Computed values

- AgGa2PSe2 (I-4m2), (001) biaxial strain, ε = -0.5%: HSE06 calculated band gap E_g 1.3 eV
- MgNi8 (I4/mmm), spin-restricted: PBEsol mean atomic volume 11 Å3/atom
- Na2Rb2TeSe (Imma): vdW-DF (remark: doubtful: it includes the strain energy of another functional's geometry) E_form -1.1 eV/atom
- Ta4TiC5 (R-3m): HSE06 mean atomic volume 11 Å3/atom
- BaSrFe2O6 (P4/mmm), shear strain of +4.5% between the [001] and [100] directions: HSE06 magnetization M 0.8 μ_B/atom
- PbHgZn2Se4 (P3m1): MACE-MPA-0 (machine-learned potential) mean atomic volume 29 Å3/atom
- orthorhombic indium vanadate, ε_biax = +3% in the (001) plane, all other strains zero: r2SCAN (remark: doubtful) electron band mass 2.07 mₑ
- silver antimony telluride (Cmmm), at the lattice parameters of AuSbTe2: PBEsol average distance from each atom to its closest neighbor 2.909 Å, avg. NN distance at the Ag site (6 neighbors) 2.914 Å
- BaPbAu2As2 (P-3m1): PET-OMat-S (machine-learned potential) frequency of the lowest Γ-point optical mode (negative values denote imaginary frequencies) 37.07 cm^-1
- C6H2Br2N2O (P212121), at 1 GPa: HSE06+D3 mean atomic volume 14 Å3/atom; vs measured: C6H2Br2N2O (P212121) at ambient pressure: volume = 13.87 Å³/atom (200 K, diffraction)
- CaZnGe (P63/mmc): HSE06 mean atomic volume 22 Å3/atom
- Y2CoFeCSi2 (Cm): LDA (remark: doubtful: it includes the strain energy of another functional's geometry) E_form -0.8 eV/atom
- Cd3HgSeS3 (Ima2): HSE06 crystallographic density D_x 5.581 g cm⁻³, average distance from each atom to its closest neighbor 2.571 Å, unit-cell parameter a 8.440 Å, unit-cell edge length b 8.431 Å, c lattice constant 11.93 Å
- Ca2Ir3As4 (P4mm), +1.5% uniaxial strain parallel to [001]: PBEsol (remark: doubtful) electronic density of states near the Fermi level (within about 0.2 eV) 0.413 states/eV per atom
- arsenic triselenide (C2/m), -1% uniaxial strain parallel to [010]: PBE0 calculated smallest valence-to-conduction band gap at the same k-point 1.643 eV; vs measured: unstrained As2Se3 (phase not stated): smallest direct gap = 2.2 eV (single crystal, optical absorption and photoconduction)
- Zn8SeTe7 (Pmm2), shear strain of +1.2% between the [100] and [001] directions: PBEsol (remark: doubtful) k at 589 nm 0.253, k at 193 nm 2.519